Ga3BP4 [P-4m2], +2.25% biaxial strain in the (001) plane, other dimensions held
functional: GFN1-xTB (tight binding)
remark: without LO-TO splitting
maximum zone-center phonon frequency (no LO-TO splitting): 556 cm-1

RuWO5 [Amm2]
functional: MACE-MPA-0 (machine-learned potential)
remark: without LO-TO splitting
maximum zone-center phonon frequency (no LO-TO splitting): 795 cm-1

Hf6MoWCo4 [I4/mmm], on the lattice of Al6MoWCo4
functional: PET-OMat-S (machine-learned potential)
remark: without LO-TO splitting
maximum zone-center phonon frequency (no LO-TO splitting): 288 cm-1

scrutinyite (PbO2)
functional: r2SCAN
remark: without LO-TO splitting
maximum zone-center phonon frequency (no LO-TO splitting): 623 cm-1
experimental value: PbO2 (P42/mnm): highest zone-centre phonon = 653 cm⁻¹ (Raman)

Na2AgAuTe2 [P-6m2]
functional: LDA
remark: without LO-TO splitting
maximum zone-center phonon frequency (no LO-TO splitting): 186 cm-1

Pb3SnSTe3 [#160], ε_[0001] = -2%, uniaxial
functional: PET-OMAD-S (machine-learned potential)
remark: without LO-TO splitting
maximum zone-center phonon frequency (no LO-TO splitting): 181 cm-1

ordered Zn0.5Hg0.5S [#31], under biaxial strain of -1.5% in the (001) plane
functional: HSE06
remark: without LO-TO splitting
maximum zone-center phonon frequency (no LO-TO splitting): 334 cm-1

Mo2RhCu [#47]
functional: PBEsol
remark: without LO-TO splitting
maximum zone-center phonon frequency (no LO-TO splitting): 240 cm-1

BaAlGaSe4 [#40], ε_[001] = -1.5%, uniaxial
functional: r2SCAN
remark: without LO-TO splitting
maximum zone-center phonon frequency (no LO-TO splitting): 397 cm-1

NaGaAs [#12]
functional: PET-MAD-S 1.6 (machine-learned potential)
remark: without LO-TO splitting
maximum zone-center phonon frequency (no LO-TO splitting): 261 cm-1

CsKZrF6 [#149]
functional: PBEsol
remark: without LO-TO splitting
maximum zone-center phonon frequency (no LO-TO splitting): 559 cm-1

W2CrFe [#225], in the unit cell of Ta2CrFe
functional: r2SCAN
remark: without LO-TO splitting
maximum zone-center phonon frequency (no LO-TO splitting): 265 cm-1

Lu2MoO6 [#121]
functional: r2SCAN
remark: without LO-TO splitting
maximum zone-center phonon frequency (no LO-TO splitting): 961 cm-1

ordered Sn0.5Ge0.25Si0.25 [#5], +2.4% strain along [100], no Poisson relaxation
functional: GFN1-xTB (tight binding)
remark: without LO-TO splitting
maximum zone-center phonon frequency (no LO-TO splitting): 429 cm-1

Tl2HgSiSe4 [#121], under biaxial strain of +3% in the (100) plane
functional: r2SCAN
remark: without LO-TO splitting
maximum zone-center phonon frequency (no LO-TO splitting): 393 cm-1

W3VSi2C6 [#156], P = 5 GPa
functional: r2SCAN
remark: without LO-TO splitting
maximum zone-center phonon frequency (no LO-TO splitting): 796 cm-1

W3MoSe8 [P-6m2], +2.4% biaxial strain in the (0001) plane
functional: rVV10
remark: without LO-TO splitting
maximum zone-center phonon frequency (no LO-TO splitting): 322 cm-1

Mg4IrCu [#97], P = 2.5 GPa
functional: vdW-DF-cx
remark: without LO-TO splitting
maximum zone-center phonon frequency (no LO-TO splitting): 326 cm-1

LaW2Al4 [#139]
functional: MACE-MPA-0 (machine-learned potential)
remark: without LO-TO splitting
maximum zone-center phonon frequency (no LO-TO splitting): 245 cm-1

RbLi2TeF [#123]
functional: SevenNet-0 (machine-learned potential)
remark: without LO-TO splitting
maximum zone-center phonon frequency (no LO-TO splitting): 296 cm-1

Ga2Al4P3As3 [#115]
functional: r2SCAN
remark: without LO-TO splitting
maximum zone-center phonon frequency (no LO-TO splitting): 460 cm-1

MgTl2Se4 [#166]
functional: rVV10
remark: without LO-TO splitting
maximum zone-center phonon frequency (no LO-TO splitting): 222 cm-1

LaAgPdAu [#47]
functional: PET-OMAD-S (machine-learned potential)
remark: doubtful: it relaxed to a cell whose proportions differ from the given one's by over 8%; without LO-TO splitting
maximum zone-center phonon frequency (no LO-TO splitting): 131 cm-1

Hf2SnN MAX phase [#194]
functional: r2SCAN
remark: without LO-TO splitting
maximum zone-center phonon frequency (no LO-TO splitting): 514 cm-1